Compound  Space group  Case  observed  Functional  Remark  Theoretical smallest direct gap [eV]
LaBiO$_{2}$Se  P2$_{1}$/m, monoclinic  +3% uniaxial strain along [001], other dimensions held  -  DD-r2SCANH  -  3.639
SbSeBr  R3m  -  -  rev-vdW-DF2  -  0.878
ordered GaTe$_{0.5}$Se$_{0.5}$  P$\bar{6}$m2, hexagonal  -  GaTe0.5Se0.5 (alloy, monoclinic, C2/m): band gap 1.8 eV (nanostructure, photoluminescence)  HSE06+D3  -  1.000
Pb$_{3}$Se$_{4}$  Pbam, orthorhombic  -  -  HISS  doubtful: it relaxed to a cell whose proportions differ from the given one's by over 8%  0.333
Hf$_{3}$SiO$_{8}$  I$\bar{4}$2m, tetragonal  -  -  DD-RSH-CAM  -  7.784
La$_{2}$Pd$_{2}$O$_{5}$  P4$_{2}$/m, tetragonal  +1.5% shear strain between [001] and [110]  -  WC  -  1.203
Y2Se3  R-3c  on the lattice of La2Se3  -  HSE06  -  3.050
In4GaAs5  Imm2  -  Ga0.2In0.8As (alloy, F-43m): band gap 0.51 eV (film, 300 K, direct, epitaxial single crystal on (100) GaAs, n = 1e17 to 1e18 cm-3, electroreflectance)  r2SCAN+rVV10  doubtful: the gap is so narrow that the bands may be crossed or inverted  0.130
Sr6S5  C2/m  on the lattice of Ca6S5  -  optB88-vdW  -  0.273
Li$_{4}$AgCl$_{5}$  R3m, rhombohedral  on the lattice of Li4AgBr5  -  PBE0-1/3  -  5.595
ZrO2  P42/nmc  -  ZrO2 (tetragonal, P42/nmc): smallest direct gap 5.87 eV (film, nanostructure, 5 nm layers in Al2O3 nanolaminate, Al2O3 absorption subtracted, optical transmission and reflection)  HSE06  -  5.836
TeS$_{2}$  P$\bar{3}$m1, trigonal  -  -  HSE06+D3(BJ)  -  0.828
MgZnSeTe  R3m  -  -  GGA-PBEsol  -  1.529
LuSe$_{2}$  C2/m, monoclinic  -  -  PBEsol+D3(BJ)  -  1.428
BaSrCaWO$_{6}$  F$\bar{4}$3m, cubic  -  -  HSE06  -  4.341
ZrGeO$_{4}$  I4$_{1}$/amd, tetragonal  -1% biaxial strain in the (001) plane  -  HSE06  -  6.335
MgAcSnBr  R$\bar{3}$m, rhombohedral  -  -  r2SCAN+D3(BJ)+SOC  -  1.179
Y$_{6}$MoO$_{12}$  R$\bar{3}$, rhombohedral  +4.5% shear strain between [11-20] and [1-100]  -  DD-RSH-CAM+SOC  -  4.832
RbScTe$_{2}$  P6$_{3}$/mmc, hexagonal  +0.8% biaxial strain in the (0001) plane  -  HSE06  -  2.358
Lu6TeO12  R-3  on the lattice of Y6TeO12  -  HSE06  -  4.678
ordered In$_{0.5}$Al$_{0.5}$N  P3m1, trigonal  +1.5% uniaxial strain along [0001], other dimensions held  In0.5Al0.5N (alloy, wurtzite, P63mc): optical gap 2.56 eV (film, sputtered on sapphire, degenerate n-type 10^20-10^21 cm-3, Burstein-Moss shifted)  HSE06  -  1.619
YHBrI  P6$_{3}$mc, hexagonal  -  -  rVV10  -  3.204
BaMg$_{2}$Sb$_{2}$O$_{8}$  R$\bar{3}$, rhombohedral  -  -  evGW@r2SCAN  -  5.363
SrCa$_{2}$Se$_{3}$  P$\bar{3}$m1, trigonal  -  -  HSE12  -  4.214